First-principles data

1T-SnSSe, at 2 GPa
functional: PBE+D3(BJ)
remark: doubtful
mean high-frequency relative permittivity: 11.66

Pb2STe (P4/nmm), at 1.5 GPa
functional: DFT-LDA
theoretical direct band gap: 0.249 eV

GdScO3 (Pnma), +3% uniaxial strain along [100]
functional: GGA-PBE
magnetic moment per atom: 1.40 Bohr magnetons per atom

In4GaP3As2 (R3m, rhombohedral)
functional: PET-OMat-S (machine-learned potential)
E_form: -0.23 eV atom⁻¹

perovskite-type RbNbO3 (Amm2)
functional: GW (G₀W₀@PBE)
theoretical direct band gap: 4.344 eV

TaZn3 (Pm-3m, cubic)
functional: vdW-DF2
density of states N(E) averaged over approximately EF ± 0.2 eV: 0.350 states/eV per atom
average band velocity magnitude at EF: 5.501 10⁵ m/s

Sc3GaP4 (Cm)
functional: GGA-PBE
remark: doubtful: it includes the strain energy of another functional's geometry
E_form: -0.80 eV atom⁻¹

HgMgTe2 (P6_3mc, hexagonal)
functional: GGA-PBE
calculated density: 5.593 g/cm3
average nearest-neighbor distance: 2.837 Å
a-axis lattice constant: 4.669 Å
lattice constant c: 15.10 Å
mean bond length between the Mg site and its 4 nearest neighbours: 2.826 Å

Ta4NbWCN5 (Pm), +0.75% uniaxial strain along [010]
functional: GGA-PBE
longest center-to-vertex distance in the W coordination polyhedron: 2.025 Å
mean strain normal to the load axis: -0.152 %

PtAu (P-6m2, hexagonal), (0001)-plane biaxial strain: +0.75%
functional: EAM (force field)
E_strain: 1.496 meV per atom
direction-averaged in-plane stress σip (positive for tension): 1.844 GPa

MgHg2SeTe2 (P3m1, trigonal), fixed MgCd2SeTe2 cell
functional: PET-MAD-S 1.6 (machine-learned potential)
GH: 12.18 GPa
Young's modulus E in the Hill approximation: 33.33 GPa
elastic constant C11: 62.72 GPa
elastic constant C12: 32.93 GPa
elastic constant C13: 29.64 GPa
elastic constant C33: 68.94 GPa

RuCo (P-3m1, trigonal)
functional: GGA-PBE
density of states N(E) averaged over approximately EF ± 0.2 eV: 1.054 states/eV per atom
average band velocity magnitude at EF: 3.713 10⁵ m/s
near-EF spin polarization: -11.84 %
maximum atom-resolved spin moment: 1.477 μB
polarization-averaged intraband plasma energy: 6.336 eV
unscreened plasma energy in the basal plane: 6.227 eV

TiNbAlC (P-6m2, hexagonal)
functional: GGA-PBEsol
E_form: -0.71 eV atom⁻¹

Sb8Se6Te5S, sheet, +1% biaxial strain in its plane
functional: HSE06@PBE
remark: doubtful
CBM depth below vacuum: 3.86 eV

ZnTe (F-43m)
functional: PET-MAD-S 1.6 (machine-learned potential)
volume per atom: 28.5 Å³ per atom
measured: volume 28.22 Å³/atom (diffraction)

Li2TiF6 (P42/mnm)
functional: HSE
theoretical energy gap: 6.70 eV

Ge2CoZnS4 (P4/mmm, tetragonal)
functional: optB86b-vdW
remark: doubtful
maximum atom-resolved spin moment: 0.748 μB

Ta5Ge3 (I4/mcm, tetragonal), (001)-plane biaxial strain: -0.5%
functional: PET-OMAD-S (machine-learned potential)
volume per atom: 16.2 Å³ per atom

AuCu3-type ScIn3, -3.6% [111] uniaxial strain, lateral dimensions fixed
functional: GGA-PBEsol
density of states N(E) averaged over approximately EF ± 0.2 eV: 0.485 states/eV per atom
axial stress under uniaxial loading (tensile positive): -4.421 GPa

sederholmite (NiSe)
functional: GGA-PBE
density of states N(E) averaged over approximately EF ± 0.2 eV: 0.630 states/eV per atom
average band velocity magnitude at EF: 4.150 10⁵ m/s

Ti4CrFe2Pt (R3m, rhombohedral)
functional: GGA-PBEsol
remark: doubtful
density of states N(E) averaged over approximately EF ± 0.2 eV: 0.368 states/eV per atom

InFePBr (P4mm)
functional: r²SCAN
density of states N(E) averaged over approximately EF ± 0.2 eV: 0.433 states/eV per atom
average band velocity magnitude at EF: 3.341 10⁵ m/s
near-EF spin polarization: -14.15 %
maximum atom-resolved spin moment: 2.530 μB

w-BN (P6_3mc, hexagonal), (0001)-plane biaxial strain: -2.25%
functional: PW91
lowest zone-center optical phonon frequency (negative if imaginary): 492.8 1/cm

B2 MnV
functional: GGA-PBEsol
theoretical energy gap: 0.00 eV